Within PBEsol, MnSb2O6 in P-31m is found to have an atomic volume of 12.1 A^3/atom. In the lab, it shows a volume of 12.16 Å³/atom (298 K, diffraction).
Within optB88-vdW, MoTa2W3 in Cmm2 is found to have an atomic volume of 16.7 A^3/atom.